{"compound": "Zn2HgP6F6", "space_group": "C2/m", "method": "vdW-DF-C09", "remark": "without LO-TO splitting", "highest Γ-point phonon frequency [cm-1]": 533}
{"compound": "Fe4CoPd3B4", "space_group": "Amm2", "method": "PET-OMat-S (machine-learned potential)", "remark": "without LO-TO splitting", "highest Γ-point phonon frequency [cm-1]": 565}
{"compound": "Heusler MnNi2Sb", "method": "PET-OMat-S (machine-learned potential)", "remark": "without LO-TO splitting", "highest Γ-point phonon frequency [cm-1]": 195}
{"compound": "Y5La3Sb8", "space_group": "R-3m", "method": "MACE-MPA-0 (machine-learned potential)", "remark": "without LO-TO splitting", "highest Γ-point phonon frequency [cm-1]": 164}
{"compound": "MnRu", "space_group": "Pm-3m", "method": "DFT-PBEsol", "remark": "without LO-TO splitting", "highest Γ-point phonon frequency [cm-1]": 231}
{"compound": "Rb3KHg2Pb2", "space_group": "Pm", "method": "DFT-PBEsol", "remark": "without LO-TO splitting", "highest Γ-point phonon frequency [cm-1]": 136}
{"compound": "Ta5Mn4Rh", "space_group": "P4/mmm", "method": "MACE-MPA-0 (machine-learned potential)", "remark": "without LO-TO splitting", "highest Γ-point phonon frequency [cm-1]": 255}
{"compound": "Ga6AlSb3As4", "space_group": "Imm2", "method": "PET-MAD-S 1.6 (machine-learned potential)", "remark": "without LO-TO splitting", "highest Γ-point phonon frequency [cm-1]": 364}
{"compound": "Lu2CuO4", "space_group": "I4/mmm", "method": "DFT-PBEsol", "remark": "without LO-TO splitting", "highest Γ-point phonon frequency [cm-1]": 641}
{"compound": "HfCo5", "space_group": "F-43m", "method": "DFT-PBEsol", "remark": "without LO-TO splitting", "highest Γ-point phonon frequency [cm-1]": 386}
{"compound": "InGa6P4As3", "space_group": "R3m", "method": "PET-OMat-S (machine-learned potential)", "remark": "without LO-TO splitting", "highest Γ-point phonon frequency [cm-1]": 358}
{"compound": "SiHBr3", "space_group": "P63", "system": "at 8 GPa", "method": "HSE06+D3", "remark": "without LO-TO splitting", "highest Γ-point phonon frequency [cm-1]": 2396}
{"compound": "GdAgOTe", "space_group": "P4/nmm", "method": "DFT-r2SCAN", "remark": "without LO-TO splitting", "highest Γ-point phonon frequency [cm-1]": 446}
{"compound": "CdHg5SSe5", "space_group": "P3m1", "method": "Stillinger-Weber (force field)", "remark": "without LO-TO splitting", "highest Γ-point phonon frequency [cm-1]": 351}
{"compound": "SnGe3Se2Te2", "space_group": "Pm", "method": "rev-vdW-DF2", "remark": "without LO-TO splitting", "highest Γ-point phonon frequency [cm-1]": 187}
{"compound": "lonsdaleite elemental silicon", "method": "PET-MAD-S 1.6 (machine-learned potential)", "remark": "without LO-TO splitting", "highest Γ-point phonon frequency [cm-1]": 509, "lab value": "highest zone-centre phonon 516 cm⁻¹ (4-layer polytype, powder, Raman at room temperature)"}
{"compound": "HfNbSiGe", "space_group": "P21/m", "method": "PET-OMat-S (machine-learned potential)", "remark": "without LO-TO splitting", "highest Γ-point phonon frequency [cm-1]": 432}
{"compound": "LiNbS3", "space_group": "Amm2", "method": "PET-OMAD-S (machine-learned potential)", "remark": "without LO-TO splitting", "highest Γ-point phonon frequency [cm-1]": 445}
{"compound": "SbAuF6", "space_group": "R-3", "method": "MACE-MPA-0 (machine-learned potential)", "remark": "without LO-TO splitting", "highest Γ-point phonon frequency [cm-1]": 563}
{"compound": "KLiZnTe2", "space_group": "I-4m2", "method": "WC", "remark": "without LO-TO splitting", "highest Γ-point phonon frequency [cm-1]": 349}
{"compound": "Cd3Al2O6", "space_group": "R3m", "method": "MACE-MPA-0 (machine-learned potential)", "remark": "without LO-TO splitting", "highest Γ-point phonon frequency [cm-1]": 607}
{"compound": "cooperite (platinous sulfide)", "system": "+0.75% biaxial strain parallel to (001)", "method": "DFT (LDA)", "remark": "without LO-TO splitting", "highest Γ-point phonon frequency [cm-1]": 492}
{"compound": "SiH3BrClF", "space_group": "Pnma", "method": "rVV10", "remark": "without LO-TO splitting", "highest Γ-point phonon frequency [cm-1]": 2245}
{"compound": "Ba3Ga2Ge2", "space_group": "Immm", "method": "HISS", "remark": "without LO-TO splitting", "highest Γ-point phonon frequency [cm-1]": 252}